DFT results

formula, symmetry, case, theory, remark, result, observed
NiTa2O6, P42/mnm, "P substituting for Ni, 1 in 4", DFT (PBEsol), -, net spin moment of the cell 5 μB; largest spin moment on one atom 1.403 μB, -
inverse Heusler Mn2CoGa, -, "(110) facet, slab thickness = 8.0 Å", HSE06 hybrid DFT, -, density of states within about 0.2 eV of the Fermi level 0.129 states/eV per atom; spin polarisation near the Fermi level 73.34 %; largest spin moment on one atom 3.958 μB, -
CsRbTe3, Cmc21, -, DFT (PBEsol), -, bulk modulus 16 GPa, -
ordered Cs0.6Rb0.4I, C2/m, "(100) facet, slab thickness = 7.6 Å", mBEEF, doubtful: it includes the strain energy of another functional's geometry, surface energy 0.26 J/m2, -
Ca3WN3, P63/m, "(0001) facet, slab thickness = 12.5 Å", PET-MAD-S 1.6 (machine-learned potential), -, surface energy 0.81 J/m2, -
ScCu5, F-43m, "neutral Sc vacancy, 48-atom cell, Cu-rich", r²SCAN+D3(BJ)-ATM, doubtful, formation energy 2.60 eV, -
Mn3CoSi, P213, -, DFT-LDA, -, magnetic moment 0.64 μB/atom, -
HgAlBSnO6, R3, -, r2SCAN meta-GGA, -, bulk modulus 110 GPa, -
Cs2Ga2As2O, C2/m, -, r2SCAN meta-GGA, -, electron effective mass 0.30 m_e, -
LuHCl, R-3m, "nanosheet, 3L", optPBE-vdW, -, density of states within about 0.2 eV of the Fermi level 0.141 states/eV per atom, -
Y5Ru2Ga, Fmmm, "Ge substituting for Ga, 1 in 4", r2SCAN meta-GGA, -, lattice constant a 10.73 Å; lattice constant b 10.73 Å; lattice constant c 13.55 Å; mean distance from the doped site to its 10 nearest neighbours 3.239 Å; change in volume per atom -0.212 %, -
Heusler Co2FeSi, -, -, r2SCAN meta-GGA, -, lattice constant a 5.600 Å, a = 5.658 Å
Y2GaSnGe, Cm, -, r2SCAN meta-GGA, -, density of states within about 0.4 eV of the Fermi level 0.463 states/eV per atom; shear modulus (Hill average) 36.53 GPa; Young's modulus (Hill average) 93.91 GPa; energy of mixing from Y2GaGe2 and Y2GaSn2 in the Immm structure 20.86 meV/atom; Poisson's ratio (Hill average) 0.285; longitudinal speed of sound in a polycrystal 4.433 km/s, -
ordered Sc0.375In0.375Ga0.25N, C2/m, "Ga_In^{0} defect (site 2 of 2), 48-site supercell", DFT-LDA, -, calculated widest gap near the Fermi level 1.249 eV; calculated gap between filled and empty levels 1.249 eV, -
Mn2Pt6Ni, Fmmm, "(001) facet, slab thickness = 5.8 Å", HSE06 hybrid DFT, not the ground state, calculated band gap 0.00 eV, -
Mg2Sc6O, Fm-3m, -, r2SCAN meta-GGA, -, lattice constant a 9.096 Å, -